| formula | symmetry | case | theory | remark | result | lab value |
|---|---|---|---|---|---|---|
| tetragonal AuNaC2 | P4/mmm, No. 123 | - | GAM | - | calculated largest energy gap near the Fermi level 1.454 eV; calculated energy gap between occupied and unoccupied states 1.454 eV | - |
| AgIn5S4Se4 | P-42m | Zn substituting for In (next to 2 S and 2 Se), 1 in 10 | HSE06 hybrid DFT | - | calculated largest energy gap near the Fermi level 0.756 eV; calculated energy gap between occupied and unoccupied states 0.000 eV; largest on-site spin moment 0.166 μ_B | - |
| monoclinic AlGa5N6 | Pm, No. 6 | - | HSE06 hybrid DFT | - | calculated largest energy gap near the Fermi level 3.338 eV; calculated energy gap between occupied and unoccupied states 3.338 eV | - |
| tetragonal SrHfO3 | I4/mcm | - | HSE06 hybrid DFT | - | calculated largest energy gap near the Fermi level 5.722 eV; calculated energy gap between occupied and unoccupied states 5.722 eV | SrHfO3 (cubic perovskite, Pm-3m): band gap = 6.1 eV |
| monoclinic ordered ZnS0.1Te0.9 | Cm, No. 8 | - | HSE06 hybrid DFT | - | calculated largest energy gap near the Fermi level 1.723 eV; calculated energy gap between occupied and unoccupied states 1.723 eV | - |
| Ag2ClBr | I-42d | S substituting for Cl, 1 in 8 | HSE06 hybrid DFT | - | calculated largest energy gap near the Fermi level 1.714 eV; calculated energy gap between occupied and unoccupied states 0.000 eV | - |
| trigonal TlBaO6I | P312, No. 149 | neutral Cu at an interstitial site (Cu_i), 27 atoms per supercell | DD-RSH-CAM | doubtful: a label or description may not fit the structure that was computed | calculated largest energy gap near the Fermi level 3.618 eV; calculated energy gap between occupied and unoccupied states 3.618 eV | - |
| monoclinic ZnCN2 | C2, No. 5 | - | DD-PBE0 | - | calculated largest energy gap near the Fermi level 5.828 eV; calculated energy gap between occupied and unoccupied states 5.828 eV | ZnCN2 (I-42d): band gap = 4.32 eV (indirect gap) |
| monoclinic Al3Ga5P6As2 | Cm, No. 8 | Zn-on-Al substitution (ZnAl) (next to 3 As and 1 P), 1 out of 6 | HSE06 hybrid DFT | - | calculated largest energy gap near the Fermi level 1.821 eV; calculated energy gap between occupied and unoccupied states 0.000 eV | - |
| langasite-type Ba3Fe3Si2TaO14 | - | neutral Si monovacancy (VSi), 46 atoms per supercell | r2SCAN meta-GGA | not the ground state | calculated largest energy gap near the Fermi level 0.636 eV; calculated energy gap between occupied and unoccupied states 0.636 eV | - |
| rhombohedral Ti2BiNaO6 | R3, No. 146 | - | DFT-LDA | - | calculated largest energy gap near the Fermi level 2.618 eV; calculated energy gap between occupied and unoccupied states 2.618 eV | Bi0.5Na0.5TiO3 (rhombohedral perovskite, R3c): band gap = 3.3 eV |
| triclinic AgNaCl6 | P-1, No. 2 | Br-on-Cl substitution (BrCl) (3-fold site), 1 out of 24 | DD-r²SCANH | - | calculated largest energy gap near the Fermi level 2.525 eV; calculated energy gap between occupied and unoccupied states 2.105 eV | - |
| ordered Zr0.5Ti0.5I2 | - | neutral Zr monovacancy (VZr) in a sheet, 36 atoms per supercell | HISS | doubtful: the cells may be in different spin or electronic states, so their differences needn't come from the stated change | calculated largest energy gap near the Fermi level 1.381 eV | - |
| trigonal HfZnN2 | P3m1, No. 156 | Ge-on-N substitution (GeN) (6-fold site), 1 out of 18 | HSE06 hybrid DFT | - | calculated largest energy gap near the Fermi level 0.955 eV; total spin moment per cell 1 μ_B; largest on-site spin moment 0.310 μ_B | - |
| trigonal Mo3S5Se | P3m1, No. 156 | As-on-S substitution (AsS) (site 2 of 5), 1 out of 20 | HSE06 hybrid DFT | doubtful | calculated largest energy gap near the Fermi level 0.276 eV | - |
| tetragonal InAgTe2 | P-4m2, No. 115 | neutral Ag monovacancy (VAg), 32 atoms per supercell | r²SCAN+D4 | - | calculated largest energy gap near the Fermi level 0.446 eV; calculated energy gap between occupied and unoccupied states 0.000 eV | undoped InAgTe2 (I-42d): band gap = 1.0 eV |
| Mg3BN3 | P63/mmc | - | GW (G0W0@r²SCAN) | - | calculated largest energy gap near the Fermi level 3.064 eV; calculated energy gap between occupied and unoccupied states 3.064 eV | - |
| rhombohedral Sn3CdSe4 | R-3m, No. 166 | neutral Cd antisite on the Sn site (CdSn) (site 2 of 2), 32 atoms per supercell | HISS | - | calculated largest energy gap near the Fermi level 0.429 eV; calculated energy gap between occupied and unoccupied states 0.429 eV | - |
| rhombohedral Al4CdAs4Se | R3m, No. 160 | Te-on-As substitution (TeAs) (site 1 of 4), 1 out of 16 | HSE06 hybrid DFT | - | calculated largest energy gap near the Fermi level 2.067 eV; calculated energy gap between occupied and unoccupied states 0.000 eV | - |
| trigonal HgO | P3221, No. 154 | - | B3LYP | - | calculated largest energy gap near the Fermi level 2.792 eV; calculated energy gap between occupied and unoccupied states 2.792 eV | HgO (Pnma): band gap = 2.2 eV (at an unstated temperature) |
| rhombohedral IrNaS2 | R-3m, No. 166 | - | HSE06 hybrid DFT | - | calculated largest energy gap near the Fermi level 2.149 eV; calculated energy gap between occupied and unoccupied states 2.149 eV | - |
| orthorhombic Zn2Cd2S3Se | Fmm2, No. 42 | As-on-S substitution (AsS) (site 2 of 2), 1 out of 12 | HSE06 hybrid DFT | doubtful | calculated largest energy gap near the Fermi level 0.863 eV | - |
| orthorhombic Al4PAsSb2 | Amm2, No. 38 | C-on-P substitution (CP), 1 out of 4 | mBJ | - | calculated largest energy gap near the Fermi level 0.919 eV; calculated energy gap between occupied and unoccupied states 0.000 eV | - |
| Fr2Pd3Te4 | Fmmm | Cs substituting for Fr, 1 in 8 | HSE06 hybrid DFT | - | calculated largest energy gap near the Fermi level 1.351 eV; calculated energy gap between occupied and unoccupied states 1.351 eV | - |
| tetragonal AlGa2InAs4 | I-4, No. 82 | neutral Ga antisite on the Al site (GaAl), 32 atoms per supercell | DSH | - | calculated largest energy gap near the Fermi level 1.535 eV; calculated energy gap between occupied and unoccupied states 1.535 eV | - |
| tetragonal CdCs3Br5 | I4/mcm, No. 140 | - | HSE06+SOC | - | calculated largest energy gap near the Fermi level 4.203 eV; calculated energy gap between occupied and unoccupied states 4.203 eV | - |
| WO3 | P4/nmm | - | DD-RSH-CAM | - | calculated largest energy gap near the Fermi level 2.081 eV; calculated energy gap between occupied and unoccupied states 2.081 eV | WO3 (P21/c): band gap = 2.6 eV |
| orthorhombic MoBr3 | Pmmn, No. 59 | S-on-Br substitution (SBr) (site 1 of 4), 1 out of 24 | HSE06 hybrid DFT | - | calculated largest energy gap near the Fermi level 1.809 eV; calculated energy gap between occupied and unoccupied states 1.809 eV; total spin moment per cell 1 μ_B; largest on-site spin moment 2.284 μ_B | - |
| tetragonal Ga2S3 | I41md, No. 109 | Zn-on-Ga substitution (ZnGa), 1 out of 16 | HSE06 hybrid DFT | doubtful: the cell isn't fully relaxed | calculated largest energy gap near the Fermi level 3.427 eV; calculated energy gap between occupied and unoccupied states 0.000 eV | undoped Ga2S3 (monoclinic, Cc): band gap = 3.05 eV (single crystal, 300 K, thermoreflectance) |
| thortveitite-type In2Ge2O7 | - | - | HSEsol | - | calculated largest energy gap near the Fermi level 3.976 eV; calculated energy gap between occupied and unoccupied states 3.976 eV | band gap = 4.43 eV |
| triclinic HFeO2 | P1, No. 1 | neutral interstitial O (O_i), 32 atoms per supercell | HISS | - | calculated largest energy gap near the Fermi level 4.344 eV; calculated energy gap between occupied and unoccupied states 4.344 eV; total spin moment per cell 0.000 μ_B; largest on-site spin moment 4.182 μ_B | - |
| CdZn5S3Se3 | R3 | neutral S vacancy (site 2 of 3), 24-atom cell | DFT-LDA | - | calculated largest energy gap near the Fermi level 1.322 eV; calculated energy gap between occupied and unoccupied states 1.322 eV | - |